Calculated properties

Pb2STe [P4/mmm] by r2SCAN -> ΔE_f -0.5 eV/atom
Zn5S2Se2Te [R3m], +2.4% isotropic strain within the (10-10) plane by PBE -> total energy per atom referenced to zero strain 8.306 meV atom⁻¹, average in-plane normal stress (+ tensile, − compressive) 2.407 GPa
InHf2C MAX phase by LDA -> calculated bandgap energy 0.0 eV; vs measured: band gap = 0 eV (211 MAX phase, a metal, no gap)
Cs4ClBr3 [Cmmm], -1.5% biaxial strain in (001), no Poisson relaxation by PBE -> calculated minimum direct energy gap 4.478 eV
Sc2SbAsSe3Te3, two-dimensional (2D) nanosheet by PBEsol -> ⟨d_NN⟩ 2.707 Å, thickness between the outermost atoms 6.889 Å, lattice parameter along the a axis 3.988 Å, b 6.915 Å, mean bond length between the Sc site and its 4 nearest neighbours 2.774 Å
Sn2ZrHfSe8 [C2] by PBEsol -> lattice parameter along the a axis 8.154 Å, b 10.88 Å, unit-cell parameter c 8.157 Å, density 5.226 g/cm³, ⟨d_NN⟩ 2.530 Å, β angle of the conventional unit cell 90.01 deg
MoWNbSi6 [Fmm2], -1.2% isotropic strain within the (001) plane by r2SCAN -> V/N 14 Å³/atom
C15 Au2Na by PBE -> V/N 21 Å³/atom; vs measured: volume = 20.16 Å³/atom (diffraction)
TiSi2O6 [C222], -1.5% isotropic strain within the (100) plane by PBEsol -> m_e* 2.67 m₀
MoW2NbS8 [P3m1], -3% isotropic strain within the (0001) plane by GFN1-xTB (tight binding) -> near-Fermi-level density of states (DOS, window half-width ≈ 0.4 eV) 0.255 states/eV per atom, total energy per atom referenced to zero strain 20.05 meV atom⁻¹, average in-plane normal stress (+ tensile, − compressive) -6.761 GPa
AlAgCs2F6 [Fm-3m] by rev-vdW-DF2 -> V/N 17 Å³/atom
Sb2Te3, two-dimensional (2D) nanosheet by PBE -> ionization energy 4.9 eV
HfSnSiO6 [P2] by PBE -> calculated minimum direct energy gap 3.376 eV
TiCrN2 [P63/mmc] by MACE-MPA-0 (machine-learned potential) -> c44 83.38 GPa, isotropic Poisson ratio (VRH) 0.302, speed of sound (longitudinal, polycrystalline) 7.857 km/s, transverse acoustic velocity v_T in polycrystalline form 4.183 km/s, Debye temperature from elastic constants 666.9 K
SnGeSb4Te8, two-dimensional (2D) nanosheet, ΔL/L_0 = +1.6% along the in-plane direction orthogonal to a shortest lattice vector, other dimensions clamped by PBE -> total energy per atom referenced to zero strain 1.377 meV atom⁻¹, uniaxial stress as force per unit width (positive for tension) 1.224 N/m
Al2GaPAs2 [I-4m2] by PBE -> ΔE_f -0.5 eV/atom
SnHfO4 [Cmmm], under uniaxial strain of +3% in the [100] direction, other dimensions fixed by PBE -> total energy per atom referenced to zero strain 11.69 meV atom⁻¹, σ_uniaxial (tensile > 0) 9.791 GPa
Al2BaB2O7 [R32], +3% isotropic strain within the (0001) plane by revPBE+D3 -> m_e* 0.55 m₀
BiTaC2 [R3m] by PBE+D3(BJ) -> ΔE_f 0.7 eV/atom
GeSiN2O [P21], -2% isotropic strain within the (100) plane by PBE (remark: doubtful) -> d_max from O to its first coordination shell 1.774 Å
MnAlPb [P4/nmm], on the lattice of MnAlGe by LDA -> net magnetic moment μ 0.5 Bohr magnetons per atom
TiRu2Al [P4/mmm], +1% uniaxial strain along [001] by PBEsol (remark: without LO-TO splitting) -> highest Γ-point phonon frequency 355 cm^-1
Ti [Fm-3m] by revPBE -> V/N 18 Å³/atom; vs measured: Ti (P63/mmc): volume = 17.66 Å³/atom (diffraction)
GaInHgTe4 [I-4], +2.25% isotropic strain within the (001) plane by r2SCAN -> V/N 35 Å³/atom
Cr4ZrMo3N8 [Cm], -3.6% uniaxial strain along [010], other dimensions held by PET-OMat-S (machine-learned potential) -> total energy per atom referenced to zero strain 17.37 meV atom⁻¹, σ_uniaxial (tensile > 0) -17.17 GPa
ZrHfO4 [Pc] by PBE -> lattice parameter along the a axis 5.171 Å, b 5.223 Å, unit-cell parameter c 5.352 Å, density 7.777 g/cm³, ⟨d_NN⟩ 2.091 Å, β angle of the conventional unit cell 99.70 deg
InAuLi4Ge2 [R-3m] by PET-OMat-S (machine-learned potential) -> V/N 16 Å³/atom
BP [P63/mmc], +1% strain applied along the [1-100] axis by rev-vdW-DF2 -> V/N 16 Å³/atom; vs measured: unstrained BP (F-43m): volume = 11.77 Å³/atom (diffraction)
NiSnPF [P4/mmm], pressure: 4 GPa by PBEsol -> calculated bandgap energy 0.0 eV
Ga2CdO4 [Cc] by PBEsol -> calculated minimum direct energy gap 0.989 eV; vs measured: Ga2CdO4 (Fd-3m): band gap = 3.5 eV (powder, diffuse reflectance)
In2CaTe4 [I-4] by PBEsol (remark: without LO-TO splitting) -> highest Γ-point phonon frequency 178 cm^-1
GaAlO3 [R3c] by HSE06@PBE -> calculated bandgap energy 5.7 eV; vs measured: GaAlO3 (alloy, R-3c): band gap = 6.45 eV (film, XPS energy-loss onset)